First-principles data

Formula  Symmetry  Case  Functional  Remark  Theoretical Eg [eV]  experiment
scheelite-type calcium wolframate  -  -  HSE06 hybrid DFT  -  5.7  -
ScY2  Cmcm, No. 63  keeping the La2Sc lattice  HSE06 hybrid DFT  -  0.0  -
Mo2Nb  P4/nmm, No. 129  -  DFT (PBEsol)  -  0.0  -
LiNOTi  Pmmn, No. 59  -  TPSSh  -  1.9  -
Cu3Ir  I4/mmm, No. 139  -  HSE03  -  0.0  -
ordered Rb0.5Cs2.5P  P3m1, No. 156  -  r2SCAN meta-GGA  doubtful: the gap is so narrow that the bands may be crossed or inverted  0.1  -
BiAsSe  C2/m  at 2 GPa  DFT-LDA  -  0.0  -
zircon-type ScVO4  I41/amd  -  HSE06 hybrid DFT  -  4.2  optical gap 3.49 eV (77 K, lowest band of the luminescence excitation spectrum)
HfTiO4  I41/amd  -  DSH  -  6.4  HfTiO4 (orthorhombic, Pbcn): optical gap 3.42 eV (film, as deposited, indirect allowed transition, XPS Hf:Ti 0.48:0.52, optical absorption)
ordered BiAl0.5Ga0.5O3  Cm, No. 8  -  DFT-LDA  -  2.2  -
Ag5Cd  F-43m, No. 216  -  PBEsol+U  -  0.0  -
KCa2InI6  R3  -  r2SCAN meta-GGA  -  3.5  -
Li7O6Ta  R3, No. 146  uniaxially strained by +2.4% along [0001], zero transverse strain  GW (G0W0 from PBE)  -  6.6  -
Cu2PdZn4  I4/mmm, No. 139  keeping the Ir2PdZn4 lattice  HSE06 hybrid DFT  -  0.0  -
As2CuGa3Te2  P-4m2, No. 115  +1% equibiaxial strain in (110), other strain components zero  GW (G0W0 from r²SCAN)  -  0.6  -
Ca3Na3P2Sb  P-62m, No. 189  -  HSE06 hybrid DFT  -  1.4  -
Ca2O4V  I4/mmm, No. 139  -  TPSS  -  0.0  -
AuCa2P2Pd  P-6m2, No. 187  -  HSE06 hybrid DFT  -  0.0  -
BIn3P4  Pmm2, No. 25  -  HISS+SOC  -  1.4  -
ordered Mg0.25Cd0.75S0.75Se0.25  P3m1, No. 156  pressure: 1 GPa  SCAN  -  1.5  -
ordered Mg0.2Cd0.8Se  I-4, No. 82  keeping the MgCd4S5 lattice  B3LYP  -  2.6  -
KLiCdO2  P3m1  -  HSE06 hybrid DFT  -  2.5  -
AgCuSnTi  F-43m, No. 216  keeping the TiRhCuSn lattice  HSE06 hybrid DFT  -  0.0  -
Sn5Si7  P3m1  -  r2SCAN meta-GGA  -  0.0  -
Hg2MnS2Se2Zn  P1, No. 1  -  M06-SX  -  1.5  -
Ga2InTi  P4/mmm, No. 123  -  DFT-LDA  -  0.0  -
CdCl6CsY  P312, No. 149  keeping the CsYCdBr6 lattice  PBE0-1/3  -  6.7  -
magnesium carbodiimide (MgCN2)  Pnma, No. 62  pressure: 6 GPa  DD-RSH-CAM  -  7.2  -
PN  C2/m  -  SCAN+rVV10  -  2.0  -
Be2MgS5Zn2  R3m, No. 160  -  HSE06 hybrid DFT  -  4.0  -
ordered In0.75Ga0.25Se0.5S0.5  Cm, No. 8  -  HSE06+D3(BJ)  -  1.9  -
ordered Zr0.5Ti0.5S2  P-3m1, No. 164  (0001)-plane biaxial strain: -0.75%  PBEsol0  -  1.6  -